The (11-20) surface of SiSn [P63mc] (8.5 Å film, hydrogen-capped) was studied in r2SCAN, where its electron affinity equals 3.15 eV. A freestanding sheet of 3R-GaSe (2 layers) was studied in rev-vdW-DF2, where its electron affinity equals 4.32 eV. In the lab, GaSe (phase not stated) shows an electron affinity of 3.35 eV. The (11-20) surface of Cs2SnF6 [P-3m1] (12.6 Å film) was studied in HSE06@PBE, where its electron affinity equals 2.25 eV. The (110) surface of InP (8.4 Å film) was studied in PBE+D3(BJ), where its electron affinity equals 4.04 eV. As measured, it has an electron affinity of 4.4 eV ((110) face, derived from the photoelectric threshold). Within SCAN, the (10-10) surface of wurtzite SiGe [P63mc] (6.8 Å film, hydrogen-capped) is found to have an electron affinity of 3.47 eV. A freestanding sheet of Ga8Se5Te3 was studied in PBEsol+D3(BJ) (remark: doubtful), where its electron affinity equals 3.81 eV. The (110) surface of InSb (7.0 Å film) was studied in PBE, where its electron affinity equals 4.26 eV. In experiments on it, the electron affinity is 4.59 eV (single crystal, (110) face, photoelectric threshold minus gap). Within SCAN, the (111) surface of vacancy-ordered double perovskite K2PtBr6 (5.8 Å film) is found to have an electron affinity of 4.64 eV. The (100) surface of polar orthorhombic ZrO2 (8.0 Å film) was studied in revPBE, where its electron affinity equals 3.02 eV. Experimentally, ZrO2 (phase not stated) has an electron affinity of 2.5 eV. Within PBEsol, the (11-20) surface of rhombohedral Al2CS [#160] (6.9 Å film) is found to have an electron affinity of 3.82 eV. A freestanding sheet of Bi2Sb2Se3Te3 was studied in r2SCAN (remark: doubtful), where its electron affinity equals 4.85 eV. Within PBE, the (100) surface of tetragonal Cd2ZnSe3 [#119] (8.5 Å film) is found to have an electron affinity of 4.26 eV. The (100) surface of monoclinic Zn5S3Te2 [#5] (17.8 Å film) was studied in PBEsol, where its electron affinity equals 4.31 eV. Within PBE0@PBE, the (110) surface of HP3-SiS2 (9.5 Å film) is found to have an electron affinity of 3.61 eV. The (110) surface of orthorhombic Ta2O5 [#65] (3.7 Å film) was studied in PBEsol, where its electron affinity equals 3.96 eV. As measured, Ta2O5 (phase not stated) has an electron affinity of 3.2 eV. The (100) surface of rutile GeO2 [#136] (6.6 Å film) was studied in PBEsol, where its electron affinity equals 6.19 eV.